r2SCAN+U gives manganic fluoride (R-3) a volume of 13.4 A^3/atom. Measurements on MnF3 (C2/c) find a volume of 12.55 Å³/atom (diffraction).

r2SCAN+U gives BaLa2Cr2TiO9 (P-3m1) a volume of 12.0 A^3/atom.

r2SCAN+D4 gives PBrCl4 (R3m) a volume of 30.6 A^3/atom.

PBE predicts that Cs2HfTe3 (C2/m) has a volume of 55.2 A^3/atom.

HSE06 predicts that RbIn(SeO4)2 (R-3) has a volume of 16.9 A^3/atom.

r2SCAN predicts that RbLi2Au2 (I4/mmm) has a volume of 23.9 A^3/atom.

r2SCAN+rVV10 gives V2O(PO4) (P-1) a volume of 10.0 A^3/atom.

r2SCAN+rVV10 gives K2CoO2 (I4/mmm) a volume of 19.4 A^3/atom.